Calculated properties

Calculations on AuNaTeSe2 [C2/c, #15] with DFT (PBEsol) yield a calculated band gap of 0.6 eV.
Calculations on Rb2GeBr2I2 [I4/mmm] (+2% biaxial strain in the (001) plane) with DFT (r2SCAN) yield a hole mass (harmonic mean over directions) of 0.235 m_e, an energy relative to the unstrained cell of 3.907 meV/atom and a mean in-plane stress, positive in tension of 0.786 GPa.
With AM05, we obtain for ordered Ta0.5Nb0.5W2Mo [P-4m2, #115] a density of states within about 0.2 eV of the Fermi level of 0.408 states/eV per atom.
Calculations on CuTi2Sb3 [P-4m2] (+1.8% shear strain between [100] and [001]) with hybrid DFT (HSE06) yield a density of states within about 0.2 eV of the Fermi level of 0.382 states/eV per atom.
Calculations on MoNb [Pm-3m, #221] (under uniaxial strain of -1% in the [110] direction) with PET-OMAD-S (machine-learned potential) (remark: without LO-TO splitting) yield a highest zone-center phonon of 249 cm-1.
Calculations on ordered Ta0.5Nb0.5Ni2 [P-3m1, #164] with DFT (PBEsol) (remark: without LO-TO splitting) yield a highest zone-center phonon of 391 cm-1.
Calculations on Ir5Ta4P5 [I-4, #82] (pressure: 2 GPa) with hybrid DFT (HSE06) yield a change in volume of -0.991 %.
With DFT-LDA, we obtain for rutile NbO2 [P42/mnm, #136] a volume of 12 Å³/atom. As measured, NbO2 (I41/a) has a volume of 11.68 Å³/atom (diffraction).
With mBEEF, we obtain for Cr7Ge [Pm-3, #200] (under biaxial strain of -2% in the (111) plane) a density of states within about 0.2 eV of the Fermi level of 0.776 states/eV per atom.
Calculations on Ta2IrNi8 [C2/m] (+0.75% biaxial strain in the (001) plane) with r2SCAN+rVV10 yield a density of states within about 0.4 eV of the Fermi level of 0.979 states/eV per atom.
Calculations on Pb5SrSe6 [C2/m, #12] with vdW-DF2 (remark: doubtful: it includes the strain energy of another functional's geometry) yield a formation energy of -0.9 eV/atom.
With optB88-vdW, we obtain for Bi3InSTe5 [Cm, #8] a volume of 36 Å³/atom.
Calculations on Heusler AlCo2Nb [Fm-3m, #225] with LAK yield a volume of 14 Å³/atom.
With r2SCAN+SOC, we obtain for HgK2Rb3Sb2 [R-3m, #166] a calculated band gap of 0.0 eV.
Calculations on C22H2F10O2Se3 [P-1, #2] with SevenNet-l3i5+D3(BJ) (machine-learned potential) yield a volume of 14 Å³/atom.
With hybrid DFT (HSE06), we obtain for Mn3Fe2Pt [P3m1] (remark: not the ground state) a magnetic moment of 3.2 μB/atom.
With hybrid DFT (HSE06), we obtain for AuNaCaGeS4 [C2, #5] (under biaxial strain of -3% in the (010) plane) a calculated band gap of 2.7 eV.
Calculations on MgHg2STe2 [I-4m2, #119] with PET-MAD-S 1.6 (machine-learned potential) yield a volume of 32 Å³/atom.
With DFT (PBEsol), we obtain for NiMnPd6S8 [P2/m, #10] (under uniaxial strain of -0.5% in the [100] direction) a magnetic moment of 0.2 μB/atom.
With PET-OMat-S (machine-learned potential), we obtain for Pd3Au [Cmmm, #65] a volume of 16 Å³/atom.
With DFT (r2SCAN), we obtain for VTl2F4 [I4/mmm] (-1% biaxial strain in the (110) plane) a strain normal to the (110) plane of 1.110 %.
With DFT (PBEsol), we obtain for FePd4Ni4 [C2/m] (-2% biaxial strain in the (100) plane) a lattice constant a of 8.250 Å, a lattice constant b of 3.657 Å, a lattice constant c of 7.612 Å, a density of 10.80 g/cm³, a mean distance to the nearest neighbour of 2.503 Å and a shortest distance from Fe to its first shell of neighbours of 2.526 Å.
With HSE06+D3(BJ), we obtain for C6Cl4F8N2O6 [P-1] (remark: doubtful) a hole mass (harmonic mean over directions) of 2.827 m_e.
Calculations on ordered Hg0.75Mg0.25S [Amm2, #38] with HSE12 yield a calculated band gap of 1.5 eV.